Bi1 Ca2 O4 (space group Pbam, No. 55)
functional: r²SCAN
shear elastic modulus: 55 GPa
E: 143 GPa

Ba3 Mo2 O9 (space group R$\bar{3}$c, No. 167)
functional: r²SCAN+rVV10
shear elastic modulus: 34 GPa
E: 90 GPa

Al2 Mn1 Si1 (space group P2$_1$/c, No. 14)
functional: r²SCAN
shear elastic modulus: 85 GPa
E: 209 GPa

P1 Sc2 Sn1 (space group R$\bar{3}$m, No. 166)
functional: r²SCAN
shear elastic modulus: 43 GPa
E: 110 GPa

orthorhombic SrRuO$_3$
functional: r²SCAN
shear elastic modulus: 78 GPa
E: 205 GPa
expt.: shear modulus 60.1 GPa (sound velocities), Young's modulus 161 GPa (sound velocities)

Rh1 W1 (space group Pmma, No. 51)
functional: r²SCAN
shear elastic modulus: 153 GPa
E: 395 GPa

Co1 In8 (space group I422, No. 97)
functional: r²SCAN
shear elastic modulus: 13 GPa
E: 35 GPa

Na1 O6 Sb1 Sr1 Zr1 (space group F$\bar{4}$3m, No. 216)
functional: r²SCAN+rVV10
shear elastic modulus: 104 GPa
E: 262 GPa

Li4BaP2 (space group R-3m)
functional: r²SCAN
shear elastic modulus: 33 GPa
E: 78 GPa

NaGd2Te3 (space group Immm)
functional: r²SCAN
shear elastic modulus: 26 GPa
E: 66 GPa

In1 Sn1 Te2 (space group R$\bar{3}$m, No. 166)
functional: LDA
shear elastic modulus: 16 GPa
E: 43 GPa

Hf2 Pt1 (space group I4/mmm, No. 139)
functional: r²SCAN
shear elastic modulus: 66 GPa
E: 174 GPa